DFT results

Task: estimate the BEEF-vdW result for RuGa2 (space group Fddd).
Answer: E_form -0.37 eV atom⁻¹
Experimentally, RuGa2 (Fddd) has a formation enthalpy of -123 kJ/mol (powder, high-temperature direct synthesis calorimetry).

Q: What does vdW-DF3-opt2 give for LaAuSb2 (space group P4/nmm)?
A: The E_form is -0.79 eV atom⁻¹.

Task: estimate the r2SCANh result for zirconium orthosilicate (ZrSiO4) (space group I4_1/amd).
Answer: E_form -3.46 eV atom⁻¹
As measured, it has a formation enthalpy of -2023.8 kJ/mol (zircon, 298 K).

Task: estimate the MS2 result for BaGa4Se7 (space group Pc).
Answer: E_form -0.92 eV atom⁻¹

Q: What does r2SCANh give for rock-salt potassium bromide?
A: The E_form is -2.01 eV atom⁻¹.
Experiment gives it a formation enthalpy of -394 kJ/mol (298 K).

Task: estimate the vdW-DF-cx result for NbMn2 (space group P6_3/mmc).
Answer: E_form -0.20 eV atom⁻¹
In the lab, it shows a formation enthalpy of -45.2 kJ/mol (at 298 K, by drop calorimetry).

Task: estimate the SCAN result for CsTbCdSe3 (space group Cmcm).
Answer: E_form -1.56 eV atom⁻¹

Q: What does revPBE give for L12 TmIn3?
A: The E_form is -0.34 eV atom⁻¹.

Task: estimate the GGA-PBEsol result for A15 Nb3Pb (space group Pm-3n).
Answer: E_form 0.07 eV atom⁻¹
As measured, Nb3Pb (Pm-3n) has a formation enthalpy of -41.6 kJ/mol (high-temperature direct synthesis calorimetry).

Q: What does r2SCAN+D3 give for orthorhombic Ag2SO4 (space group Fddd)?
A: The E_form is -0.99 eV atom⁻¹.
When it is measured, the formation enthalpy is -170.5 kcal/mol (II, 298 K).

Task: estimate the r²SCAN result for CaC2-type barium acetylide.
Answer: E_form -0.09 eV atom⁻¹
In the lab, it shows a formation enthalpy of -74.057 kJ/mol (298 K).

Q: What does revTPSS give for SrCu2O2 (space group I4_1/amd)?
A: The E_form is -1.31 eV atom⁻¹.

Q: What does r2SCAN+D3 give for ordered scheelite-type bismuth iron molybdate (remark: D3 may have made this false)?
A: The E_form is -1.81 eV atom⁻¹.

Task: estimate the HSE06, corrected for spin-orbit coupling result for spinel Yb2CdS4.
Answer: E_form -1.68 eV atom⁻¹

Task: estimate the GGA-PBE result for cadmium orthosilicate (Cd2SiO4) (space group Fddd).
Answer: E_form -1.82 eV atom⁻¹

Task: estimate the PET-OMATPES (a learned potential that was trained on r2SCAN), at its own relaxed structure and not DFT's result for CePt (space group Cmcm).
Answer: E_form -1.23 eV atom⁻¹
Measurements on it find a formation enthalpy of -1.076 eV/atom (298 K, high temperature calorimetry).

Task: estimate the r2SCAN0 result for gold monoselenide (AuSe) (space group C2/m).
Answer: E_form -0.16 eV atom⁻¹
As measured, it has a formation enthalpy of -8.361 kJ/mol, or -0.04333 eV/atom (powder, 298.15 K, EMF of solid-state galvanic cells).

Q: What does vdW-DF-cx give for HoIr2 (space group Fd-3m)?
A: The E_form is -0.83 eV atom⁻¹.

Q: What does LAK give for Li2SO4·H2O (space group P2_1)?
A: The E_form is -1.77 eV atom⁻¹.
As measured, Li2SO4·H2O (P21) has a formation enthalpy of -1.7847 eV/atom (298 K).

Q: What does r²SCAN give for orthorhombic VIr?
A: The E_form is -0.61 eV atom⁻¹.

Task: estimate the BEEF-vdW, with its ensemble's spread result for chalcocyanite (copper sulphate).
Answer: E_form -1.01 eV atom⁻¹
Experimentally, it has a formation enthalpy of -184.36 kcal/mol (chalcocyanite).

Q: What does HSE06+D3 give for low-barium disilicate?
A: The E_form is -3.12 eV atom⁻¹.
In experiments on it, the formation enthalpy is -2553.1 kJ/mol, or -3.3076 eV/atom (298 K).

Task: estimate the vdW-DF-cx result for Tl2Hg3S4 (space group C2/c).
Answer: E_form -0.23 eV atom⁻¹

Task: estimate the HSE result for half-Heusler lithium zinc phosphide.
Answer: E_form -0.64 eV atom⁻¹